First-principles data

InGa5As6 (P3m1) (-3% uniaxial strain along [0001]) was studied in r²SCAN, where its cell volume per atom equals 23.2 Å³ per atom.
Within LDA, Cu3InO2 (Cmme) (remark: doubtful: it relaxed to a cell whose proportions differ from the given one's by over 8%) is found to have a cell volume per atom of 14.2 Å³ per atom.
NiVSi (F-43m) was studied in SCAN (remark: doubtful: it includes the strain energy of another functional's geometry), where its heat of formation equals -0.39 eV/atom.
Within PBE0@PBE, NbTaLuLaO8 (P2) (+2% (010) biaxial strain) is found to have a calculated energy band gap of 6.22 eV.
M-YTaO4 (C2/c) was studied in r²SCAN (remark: doubtful: it includes the strain energy of another functional's geometry), where its relative energy E_rel (reference: P2/c structure) equals 4.88 meV per atom.
In2Sc2YN5 (R3m) was studied in PBEsol, where its cell volume per atom equals 12.3 Å³ per atom.
Within PBEsol, WNbCN (Pmma) (-3% (001) biaxial strain) is found to have a cell volume per atom of 9.9 Å³ per atom.
Within HSE06@PBE, ZrMgO3 (I4/mcm) is found to have a calculated E_g (direct) of 3.552 eV.
Within PBE, Ta2LuY5O14 (C2/m) (remark: doubtful) is found to have a CBM effective mass of 2.01 m₀.
Within PBE, ordered Hf0.25Ti0.75N (Pm-3m) (remark: doubtful: it includes the strain energy of another functional's geometry) is found to have a heat of formation of -1.65 eV/atom.
Within PBEsol, WZr2SiO8 (R3m) (uniaxially strained by +0.75% along [0001]) is found to have a cell volume per atom of 26.0 Å³ per atom.
cubic AlN (F-43m) (P = 3 GPa) was studied in PBE, where its static ε_r equals 8.5. In the lab, AlN (F-43m) shows a static permittivity of 8.07 (film, from the ellipsometric dielectric function).
RuTiSrBaO6 (P4mm) was studied in LDA (remark: doubtful), where its net spin moment equals 0.00 Bohr magnetons per atom.
Mo3W2Nb (C2/m) was studied in PET-MAD-S 1.6 (machine-learned potential), where its shear modulus (VRH average) equals 94.35 GPa and its VRH Young's modulus equals 242.5 GPa.
Sb5GaN4As2 (P31m) was studied in PBEsol, where its heat of formation equals 0.35 eV/atom.
Within PBE, Ni3PSn2Cl (R3m) is found to have a cell volume per atom of 17.0 Å³ per atom.